Simulation summary

1. Nb3Au (space group Pm-3n): PET-OMAD-S (machine-learned potential) volume 17 Å^3/atom; vs measured: volume 17.66 Å³/atom (diffraction)
2. VMo₄Si₁₀ (space group I4/mmm), -0.8% [001] uniaxial strain: DFT-PBEsol volume 13 Å^3/atom
3. thallium monoiodide, 2D sheet: DFT-r2SCAN cell length a 4.963 angstrom, mean nearest-neighbour (NN) spacing 3.293 angstrom, thickness d from the bottommost to the topmost atom 3.475 angstrom, min. Tl–1NN distance 3.293 angstrom, maximum first-shell bond length around thallium 3.514 angstrom
4. Y3Pd4 (space group R-3), +1.5% uniaxial strain along [0001]: MEAM (force field) volume 20 Å^3/atom